Q: What does r2SCAN meta-GGA give for Be2 Ge1 O7 Sm2 (P$\bar{4}$2$_{1}$m)?
A: The V/N is 11.4 Å³ per atom.
When it is measured, the volume is 11.47 Å³/atom (diffraction).